Computed values

Task: estimate the r²SCAN+rVV10 result for the (001) surface plane of Ag2HgSnTe3S (P1) (remark: may be polar).
Answer: surface formation energy 0.39 J m-2

Q: What does r²SCAN+rVV10 give for 3R-Nb2CS2?
A: The rigidity modulus is 48 GPa and the tensile modulus is 119 GPa.

Task: estimate the r²SCAN+rVV10 result for Cs3HTe2 (P21/c).
Answer: compression modulus 11 GPa

Q: What does DFT-HSE06 give for BaBPO5 (P3221)?
A: The calculated smallest direct band-gap energy E_g,dir is 7.52 eV, the calculated E_g^SOC is 7.52 eV, the D_calc is 4.17 g/cc and the formation energy with respect to competing phases is -19 meV/atom.

Task: estimate the DFT-r2SCAN result for the (01-12) surface plane of Pb2TeS (R-3m).
Answer: surface formation energy 0.29 J m-2

Q: What does DFT-r2SCAN give for Mn2CoAl (F-43m)?
A: The rigidity modulus is 93 GPa and the tensile modulus is 215 GPa.

Q: What does r²SCAN+rVV10 give for RbEr2Cu3Se5 (Cmcm)?
A: The volume is 22.4 Å³/atom.
As measured, it has a volume of 22.87 Å³/atom (diffraction).

Q: What does DFT-HSE06 give for Rb3Nb(O2)4 (I-42m)?
A: The calculated smallest direct band-gap energy E_g,dir is 4.80 eV, the calculated E_g^SOC is 4.64 eV, the D_calc is 3.82 g/cc and the formation energy with respect to competing phases is 93 meV/atom.

Task: estimate the RPBE result for the (101) surface plane of L10 NiPt.
Answer: DFT (RPBE) adsorption energy for H* -0.33 eV

Task: estimate the DFT-r2SCAN result for La4Mg3Rh2 (P2/m).
Answer: D_calc 5.52 g/cc, formation energy with respect to competing phases 16 meV/atom, cohesive energy per atom 3.97 eV per atom and DOS at the Fermi level 0.63 per eV per atom

Q: What does DFT-r2SCAN give for TiMnAs2 (P-3m1)?
A: The ΔE_f is -0.78 eV per atom.

Q: What does DFT-r2SCAN give for Rh7In (Fm-3m)?
A: The ΔE_f is -0.10 eV per atom.

Q: What does r²SCAN+rVV10 give for Sr2CeTaO6 (C2/m)?
A: The rigidity modulus is 53 GPa and the tensile modulus is 141 GPa.

Q: What does DFT-HSE06 give for half-Heusler ZrPdSn (temperature: 300)?
A: The HSE06 BTE lattice thermal conductivity κ_L in the best-conducting direction at 300 K is 16.22 W m-1 K-1, the directionally averaged lattice thermal conductivity κ_L of the isotopically pure crystal at 300 K from the HSE06 phonon BTE is 17.53 W m-1 K-1, the four-phonon scattering rate normalized to the total rate for heat-carrying phonons at 300 K (BTE at the HSE06 level) is 4.9 %, the Λ_50 at 300 K (phonon BTE, HSE06) is 48.0 nm, the aa component of the lattice thermal conductivity tensor at 300 K (phonon Boltzmann equation, DFT-HSE06) is 16.22 W m-1 K-1 and the BTE-calculated LTC along the b axis at 300 K using HSE06 is 16.22 W m-1 K-1.

Q: What does DFT-r2SCAN give for Sc3Fe2Si3 (Cmcm) (no spin)?
A: The ΔE_f is -0.65 eV per atom.

Q: What does DFT-PBEsol give for YSi3 (I4/mmm)?
A: The D_calc is 4.19 g/cc, the formation energy with respect to competing phases is 62 meV/atom and the DOS at the Fermi level is 0.37 per eV per atom.

Q: What does r²SCAN+rVV10 give for Cu2CdSiSe4 (I-42m)?
A: The elongation of the Wulff shape is 1, the flatness of the equilibrium crystal habit is 1.37, the largest {hkl} Wulff area fraction is 36 %, the surface energy weighted by Wulff facet area fractions is 0.58 J m-2, the 5 nm particle formation energy is -0.358 eV per atom and the particle sphericity from the Wulff construction is 0.94.

Task: estimate the DFT-r2SCAN result for Mn5Fe (C2/m).
Answer: volume 13.4 Å³/atom

Q: What does r²SCAN+rVV10 give for AgCuSiTe3 (P21/m)?
A: The net magnetization is 0.00 μB/atom.

Q: What does DFT-r2SCAN give for Zn8Se7S (F-43m)?
A: The ΔE_f is -0.86 eV per atom.

Q: What does HSE06 with spin-orbit coupling where it matters, at 300 K give for GaAl4Sb5 (Imm2)?
A: The valence-band DOS effective mass m_d* from HSE06 is 0.53 m_0.

Q: What does r²SCAN+rVV10 give for Ca5Sb3 (P63/mcm)?
A: The ΔE_f is -1.19 eV per atom.

Task: estimate the r²SCAN+rVV10, against HSE06's band edges result for Ir on Pt's site in Pt(CH5N)2(C5H6ON3)2·4H2O (P-1).
Answer: depth of the defect's deepest level from the nearer band edge 1.27 eV, donor transition level below the conduction band minimum 3.36 eV and acceptor ionization energy 2.34 eV

Task: estimate the r²SCAN+rVV10 result for the (110) surface of C6H12O (Pc).
Answer: surface formation energy 0.13 J m-2

Task: estimate the DFT-HSE06 result for Y15Ag16RhSe32 (P1).
Answer: calculated E_g 1.60 eV

Q: What does DFT-r2SCAN give for Ag3InF6 (P21/c)?
A: The D_calc is 6.20 g/cc, the formation energy with respect to competing phases is 13 meV/atom and the cohesive energy per atom is 3.45 eV per atom.

Q: What does r²SCAN+U ΔSCF, scaled to measurement give for Ba3Sc4O9 (R-3m)?
A: The estimated E_abs (Ce³⁺, lowest 4f→5d) is 2.80 eV.

Q: What does r²SCAN+rVV10 give for Mg8Cd16Zn7MnSe32 (I-4)?
A: The compression modulus is 56 GPa.

Task: estimate the r²SCAN+rVV10 result for olivine-type Mg2SiSe4.
Answer: volume 23.1 Å³/atom

Q: What does r²SCAN+rVV10 give for Ag2Al2SeS3 (C2)?
A: The compression modulus is 69 GPa.

Task: estimate the DFT (LDA) result for the (101) surface plane of AgZn2InS4 (I-42m).
Answer: surface formation energy 0.64 J m-2

Task: estimate the DFT-r2SCAN result for Zr4Ir2N (Fd-3m).
Answer: rigidity modulus 79 GPa and tensile modulus 210 GPa